| crystal | symmetry | case | observed | method | remark | computed smallest direct gap [eV] |
|---|---|---|---|---|---|---|
| Pb₂Cs₂Br₅I | Cmmm | +1.6% (010) biaxial strain | - | GGA-PBEsol | - | 1.506 |
| Pb₅STe₄ | I4/mmm | +2% (001) biaxial strain | - | GGA-PBE | - | 0.472 |
| Mo₂S₃Se | P3m1 | ε_[11̄00] = -1%, uniaxial | - | optB88-vdW | - | 1.363 |
| 1T-hafnium disulfide | P3̄m1 | - | - | LAK | - | 2.387 |
| Zn₂CdSSe₂ | Cm | ε_[100] = -1%, uniaxial | - | HSE06@PBE | - | 1.907 |
| zirconium silicate | Cmmm | - | - | GW (G0W0@PBE) | - | 3.128 |
| InAlPSb | Pmm2 | -1% biaxial strain in the (001) plane | - | HSE06 hybrid DFT | - | 0.730 |
| Al₃Ga₃As₅Sb | P3m1 | - | - | HSE06+D3(BJ) | - | 0.498 |
| Al₆Se₅S | - | two-dimensional crystal | - | GLLB-SC | - | 3.495 |
| AlB₅N₆ | Amm2 | at p = 2 GPa | - | PBE0@PBE | - | 5.423 |
| rubidium hexafluoroplatinate(IV) | P3̄m1 | - | - | HSE06 hybrid DFT | - | 4.799 |
| Tl₃Br₂I | P6̄m2 | +1% [0001] uniaxial strain, lateral dimensions fixed | - | HSE06@PBE | - | 2.250 |
| zincblende beryllium sulfide | - | - | - | PBE0@PBE | - | 7.515 |
| Na2TaNbO6 | Fm-3m | -1% uniaxial strain along [110] | - | r2SCAN meta-GGA | - | 2.362 |
| BiBa₃Na₃P₂ | P6̄ | shear strain of +1.8% between the [0001] and [112̄0] directions | - | GGA-PBEsol | - | 0.489 |
| rhombohedral tungsten disulfide | - | -3% (0001) biaxial strain | unstrained WS2 (3R, R3m): smallest direct gap = 2.06 eV (77 K, A exciton transition energy, exciton binding not added) | PBE+D3(BJ) | - | 2.217 |
| BaSrTi2O6 | Pm | at 6 GPa | BaSrTi2O6 (alloy, Pm-3m): smallest direct gap = 3.96 eV (film, optical transmittance) | r2SCANh | doubtful: the cell may not be fully relaxed | 3.348 |
| NaCuTaNbO6 | R3 | - | - | PBE0 | - | 2.770 |
| elpasolite-type AlNaRb₂F₆ | - | - | - | GGA-PBEsol | - | 6.925 |
| YNaAsBr | R3m | +2% equibiaxial strain in (0001), other strain components zero | - | revPBE | - | 2.314 |
| Ba3CdF8 | Pm | -1.2% uniaxial strain along [100] | - | HSE06@PBE | - | 7.049 |
| GeTaVS6 | - | sheet, +6% uniaxial strain in its plane, at right angles to a shortest lattice vector, other dimensions held | - | GGA-PBE | - | 0.265 |
| Al₂GaInN₄ | Cm | - | - | AM05 | - | 1.770 |
| hexagonal InGaO3 | P63/mmc | +3% uniaxial strain along [0001], other dimensions held | unstrained InGaO3 (β-Ga2O3 type, C2/m): band gap = 3.3 eV (approximate) | PBE0@PBE | - | 3.821 |
| GeSi₂O₆ | C2 | -3% (001) biaxial strain | - | HSE06@PBE | - | 6.896 |
| ZnGeO3 | R-3 | on the lattice of ZnSnO3 | - | HSE06@PBE | - | 2.316 |
| MoWS₄ | - | two-dimensional crystal, uniaxial ε = +3.2% along the shortest lattice translation | - | r2SCAN+rVV10 | - | 1.704 |
| ScSbSeTe₂ | - | two-dimensional crystal | - | r2SCAN meta-GGA | - | 1.301 |
| SnZrSr₂O₆ | I4/m | at the lattice parameters of Sr₂ZrPbO₆ | - | HSE06@PBE | - | 5.602 |
| SnSc₂BaO₆ | R32 | - | - | HSEsol | - | 2.522 |
| Zr₃Sr₂BaO₉ | P4/mmm | - | - | GGA-PBEsol | - | 3.487 |
| Zn₂BeS₂Se | P3m1 | - | - | PBE0@PBE | - | 3.615 |